Simulation summary

Calculations on ZrNa2As2 [#164] with PBEsol yield a volume of 23 Å³/atom.
Calculations on InRbO2 [#160] with PBEsol yield a bulk modulus K of 92 GPa.
Calculations on 3R-AlCuO2 with PET-MAD-S 1.6 (machine-learned potential) yield a volume of 10 Å³/atom. Experimentally, it has a volume of 10.04 Å³/atom (diffraction).
Calculations on Al4N2PSb [Pm] (+1.5% uniaxial strain along [001], other dimensions held) with SevenNet-0 (machine-learned potential) yield an elastic strain energy of 1.452 meV atom⁻¹ and a uniaxial stress (tension positive) of 1.813 GPa.
With r2SCAN, we obtain for ordered Mg2Si0.5Sn0.5 [#123] a formation energy from the elements of -0.2 eV per atom.
Calculations on ordered Al0.75Ga0.25Se0.5S0.5 [#6] with PET-OMat-S+D3(BJ) (machine-learned potential) yield a Voigt–Reuss–Hill shear modulus of 18.28 GPa, a polycrystalline Young's modulus (Hill) of 45.86 GPa, a highest zone-center phonon frequency of the computed cell of 461.8 cm⁻¹, an alloy formation enthalpy from the P2/m parent compounds Ga2SeS and Al2SeS of -9.927 meV atom⁻¹ and a VRH Poisson's ratio of 0.254.
With PBEsol, we obtain for Au5Ag [P4/mmm] (on the lattice of Au5Cu) (remark: without LO-TO splitting) a top zone-centre optical mode of 189 cm⁻¹.
Calculations on ordered In0.6Al0.4P0.4Sb0.6 [#160] with PBEsol0 yield a theoretical band gap Eg of 1.0 eV.
With r2SCAN, we obtain for ordered RbNa0.5Li0.5Te [#115] (remark: doubtful) a hole effective mass mh* harmonically averaged over directions of 0.978 m_0.
Calculations on Nb2BaO6 [#123] with r2SCAN yield a formation energy from the elements of -3.1 eV per atom.
Calculations on In2AuCu2 [#156] (lattice fixed to that of Ni2AuIn2) with r2SCAN yield a mean nearest-neighbor separation of 2.564 Å and a Cu-site bond length averaged over the 11 nearest neighbours of 2.719 Å.
With r2SCAN, we obtain for Ba3N2 [R-3c] a theoretical band gap Eg of 0.4 eV.
Calculations on SnHfGe2O8 [#35] with PBEsol yield a theoretical direct gap Eg,dir of 1.778 eV.
Calculations on AuSrGe3 [#107] with HSE06 (remark: doubtful: differences from other cells or methods may come from unequal k-meshes, smearings or other settings; without LO-TO splitting) yield a top zone-centre optical mode of 222 cm⁻¹.
With M08-SO, we obtain for ordered ZnSe0.6Te0.4 [#44] a theoretical band gap Eg of 3.5 eV.
Calculations on NiCo3NbTa [#160] with r2SCAN yield a DOS within ~0.2 eV of EF of 1.250 states/eV per atom.